crystal, space group, system, method, remark, result, expt.
Lu2RuNi3, R-3m, -2.4% biaxial strain in the (10-10) plane, PET-OMat-S (machine-learned potential), -, strain energy per atom 13.14 meV/atom; mean in-plane stress (negative in compression) -5.911 GPa, -
SnAuSb, #216, -, PBEsol, -, mean atomic volume 25 Å³ per atom, -
cubic BaF2, Fm-3m, -, evGW@r²SCAN, "doubtful: differences from other cells or methods may come from unequal k-meshes, smearings or other settings", theoretical energy band gap 10.9 eV, "band gap = 10.6 eV (probably a direct gap, at 298 K, by two-photon absorption)"
Cs₆OS₂, #164, -, r²SCAN+D4, -, ε_s 19, -
HgAg₄, #71, -, PET-MAD-S 1.6 (machine-learned potential), -, formation enthalpy 0.0 eV atom⁻¹, -
WC-type NbN, P-6m2, -, PBEsol+DMFT, -, max. long-lived d moment (PM state) 0.000 μB; maximum equal-time d-shell moment 1.567 μB, -
antiperovskite Mg₃NSb, -, pressure: 10 GPa, PBEsol, doubtful, ε_s 27, -
In4AlSb5, I-4m2, +2.25% shear strain between [110] and [001], PBEsol, without LO-TO splitting, highest-frequency Γ mode without LO–TO splitting 299 cm⁻¹, -
Hf₂NbTiCr₂N₆, #5, -, BEEF-vdW, doubtful: it includes the strain energy of another functional's geometry, formation enthalpy -1.1 eV atom⁻¹, -
K₃RbS₂, #115, -, GAM, -, mean atomic volume 36 Å³ per atom, -
HgZn3S3Te, P3m1, -, Stillinger-Weber (force field), -, elastic stiffness constant C44 26.12 GPa; ν_VRH 0.343; longitudinal sound speed in the polycrystalline material 5.049 km/s; transverse sound velocity v_t of the polycrystalline aggregate 2.468 km/s; Θ_D (elastic) 288.7 K, -
GaCo₂Ru, #225, -, HSE06, -, elastic stiffness constant C44 125.1 GPa; largest local spin magnetic moment μ_spin 1.850 μB; ν_VRH 0.275, -
V3Fe, Pm-3n, -, AM05, -, formation enthalpy -0.2 eV atom⁻¹, -
ilmenite-type ZnGeO₃, -, -, PBEsol, -, lowest optical phonon frequency at Γ (imaginary shown as negative) 126.6 cm⁻¹; direction-averaged lattice contribution to the thermal conductivity at 300 K 9.226 W m⁻¹ K⁻¹; lattice thermal conductivity perpendicular to the c axis at 300 K 10.38 W m⁻¹ K⁻¹; c-axis κ_lat at 300 K 6.924 W m⁻¹ K⁻¹; average lattice thermal conductivity of the isotopically pure crystal at 300 K 9.383 W m⁻¹ K⁻¹, -
UAg₂O₄, #139, -, HISS+SOC, -, conduction-band effective mass 0.59 mₑ, -
TiZrS₄, #164, -, HSE06+D3(BJ), -, theoretical energy band gap 1.0 eV, -
CuNiHfSi₂, #119, -, AM05, -, formation enthalpy -0.7 eV atom⁻¹, -
AlRh₃, #139, -, PET-OMAD-S (machine-learned potential), -, formation enthalpy -0.5 eV atom⁻¹, -
TiAu3, P4/mmm, -, EAM (force field), -, mean atomic volume 17 Å³ per atom, -
GeFBr, Pmn21, -, r²SCAN+rVV10, -, lowest optical phonon frequency at Γ (imaginary shown as negative) 38.47 cm⁻¹, -
Al₄GaInP₂As₄, #8, -, PBEsol, -, longitudinal sound speed in the polycrystalline material 5.630 km/s; transverse sound velocity v_t of the polycrystalline aggregate 3.160 km/s; Θ_D (elastic) 369.5 K, -
Ga₃La₂Ge, #25, -, AM05, -, mean atomic volume 23 Å³ per atom, -
Pb₄SSe₂Te, #160, -, PBEsol, without LO-TO splitting, highest-frequency Γ mode without LO–TO splitting 222 cm⁻¹, -
Ca₂SeF₂, #139, -, r2SCAN, -, lowest optical phonon frequency at Γ (imaginary shown as negative) 95.14 cm⁻¹; direction-averaged optical dielectric constant 3.952; mean long-wavelength refractive index 1.988; optical birefringence (extraordinary minus ordinary) -0.224, -
NiZn₂Ba, #166, -, PBEsol, -, elastic stiffness constant C13 23.30 GPa; elastic stiffness constant C33 87.15 GPa; elastic stiffness constant C44 8.14 GPa; Drude plasma energy ħω_p averaged over directions 4.620 eV; Drude ħω_p (ab-plane component) 5.305 eV; c-axis Drude plasma frequency 2.784 eV, -
NbMoSeTe3, P3m1, -1.5% biaxial strain in the (0001) plane, N12-SX, -, theoretical energy band gap 0.0 eV, -
SnCu₅, #216, -, r2SCAN, -, electron-phonon interaction constant lambda 0.684; mean free path l_e of conduction electrons at 300 K 5.851 nm, -
NbTlOBr₄, #5, pressure: 4 GPa, r²SCAN+rVV10, -, lowest optical phonon frequency at Γ (imaginary shown as negative) 38.55 cm⁻¹, -
HfNb₂TaN₄, #25, -, HSE06, -, density of states within about 0.2 eV of the Fermi energy 0.325 states/eV per atom, -
ZrHfSi₄C₆, #8, -, PET-OMat-S (machine-learned potential), -, transverse sound velocity v_t of the polycrystalline aggregate 3.750 km/s; Θ_D (elastic) 542.5 K, -
NaZn2AlTe4, I-42m, -, optPBE-vdW, without LO-TO splitting, highest-frequency Γ mode without LO–TO splitting 295 cm⁻¹, -
In2AlBAs4, Amm2, -, r²SCAN+D3(BJ), -, mean atomic volume 23 Å³ per atom, -